DFT results

alpha-beryllium monoxide, +1% axial strain in the [1-100] direction; CHGNet 0.3.0 (machine-learned potential); cell volume per atom: 7.1 Å³/atom [measured: unstrained BeO (P63mc): volume = 6.90 Å³/atom (diffraction)]
V6Mo in R-3, rhombohedral, (0001) biaxial strain, ε = +1.5%; r2SCAN+rVV10; cell volume per atom: 13.6 Å³/atom
In5As4Sb in R3m, rhombohedral; HSE; cell volume per atom: 29.8 Å³/atom
Si3Ge2Sn in I-4m2, tetragonal, -3.6% axial strain in the [001] direction; GGA-PBEsol; cell volume per atom: 22.6 Å³/atom
Be5Ti in P6/mmm; PBEsol+SOC; cell volume per atom: 9.3 Å³/atom
BaHfS3 in C2/m; HSE; cell volume per atom: 25.9 Å³/atom
CsRbHfCl4Br2 in I-4m2, tetragonal; r2SCAN+rVV10; cell volume per atom: 30.8 Å³/atom
MgZn8 in I4/mmm, tetragonal; LDA; cell volume per atom: 14.3 Å³/atom
half-Heusler HfPdSn, at 1.5 GPa; MACE-MPA-0+D3(BJ) (machine-learned potential); cell volume per atom: 20.7 Å³/atom [measured: HfPdSn (F-43m) at ambient pressure: volume = 20.83 Å³/atom (diffraction)]
HfReB2 in Amm2, orthorhombic; rev-vdW-DF2; cell volume per atom: 11.1 Å³/atom
RuAl7 in P-1, triclinic; GGA-PBEsol; cell volume per atom: 15.1 Å³/atom
CsRbBr2F2 in I4mm; SevenNet-0 (machine-learned potential); cell volume per atom: 30.7 Å³/atom
Cs2Rb2OIBr in I4mm, tetragonal; GGA-PBEsol; cell volume per atom: 39.9 Å³/atom
ZrPt6Si4 in P-6m2, hexagonal; mBEEF; cell volume per atom: 14.8 Å³/atom
VNi in P21/m, monoclinic; r²SCAN; cell volume per atom: 11.6 Å³/atom
Sn2PtS3Se3 in P3m1, trigonal; r2SCAN+D3(BJ); cell volume per atom: 23.0 Å³/atom
SnGe3Si6 in R3m, rhombohedral, (0001) biaxial strain, ε = -1.2%; LDA; cell volume per atom: 21.5 Å³/atom
Nb2SiP in P4mm, tetragonal; HSE12s; cell volume per atom: 15.4 Å³/atom
Ti6AgIn in Pm-3, cubic; HSE; cell volume per atom: 17.3 Å³/atom
Mg4Zn4S7Se in P3m1, trigonal; PET-OMat-S (machine-learned potential); cell volume per atom: 22.1 Å³/atom
BaPb3S4 in Cmmm, orthorhombic, -0.8% axial strain in the [010] direction; GGA-PBEsol; cell volume per atom: 27.0 Å³/atom
NaAlP2SeS5 in P1, triclinic; r2SCAN+D3(BJ)-ATM; cell volume per atom: 21.5 Å³/atom
CdAlSbO in Cm; r²SCAN; cell volume per atom: 22.5 Å³/atom
Hg3S2Te in P63mc, hexagonal; PBEsol+D3(BJ); cell volume per atom: 28.0 Å³/atom
Rb2WOCl5 in I4mm, tetragonal; GGA-PBEsol; cell volume per atom: 26.3 Å³/atom
InAl3As4 in P3m1; SevenNet-l3i5 (machine-learned potential); cell volume per atom: 25.1 Å³/atom
BiSe2S3F in P1, triclinic; LDA; cell volume per atom: 22.0 Å³/atom
Cu2InAlO4 in P2/m, monoclinic; LDA; cell volume per atom: 11.4 Å³/atom
Sr2ScO3Cl in P4/nmm, tetragonal, +3% axial strain in the [110] direction; GGA-PBEsol; cell volume per atom: 16.7 Å³/atom
RuAl in P4/mmm; LDA; cell volume per atom: 12.9 Å³/atom [measured: RuAl (Pm-3m): volume = 13.39 Å³/atom (diffraction)]
GaSb3Se4Te2 in R3m, rhombohedral; optB88-vdW; cell volume per atom: 28.8 Å³/atom
Pb5CdS5Se in P3m1, +1% uniaxial strain along [0001]; HSE; cell volume per atom: 26.0 Å³/atom